DFT results

Within r2SCAN+U, orthorhombic LMP (LiMnPO$_4$) [Imma] is found to have a largest atomic moment of 4.22 μB, a magnetisation of 0.00 T and a lead of parallel spins over the best other order of -40 meV per magnetic atom. In experiments on LiMnPO4 (olivine, Pnma), the ordered moment is 4.29 μB (for Mn).